Simulation summary

| Compound | Symmetry | Theory | Remark | Formation energy [eV per atom] | experiment |
|---|---|---|---|---|---|
| monoclinic La2HfZn3In6 | #12 | PET-MAD-S 1.6 (machine-learned potential) | - | -0.35 | - |
| tetragonal CaAuGa6 | #123 | DFT (PBEsol) | - | -0.34 | - |
| trigonal SrPbCu2Sb2 | #164 | DFT (LDA) | doubtful: it includes the strain energy of another functional's geometry | -0.30 | - |
| tetragonal Rb5AgO2Te | #123 | hybrid DFT (HSE06) | - | -0.99 | - |
| orthorhombic LaTaSe4 | #36 | DFT (PBEsol) | - | -1.11 | - |
| orthorhombic CoAsTe | #31 | DFT (r2SCAN) | - | -0.22 | - |
| AuCu3-type YPd3 | - | DFT (r2SCAN) | - | -0.90 | formation enthalpy -316 kJ/mol (direct synthesis calorimetry) |
| orthorhombic CdZn4STe4 | #44 | r2SCAN+rVV10 | - | -0.60 | - |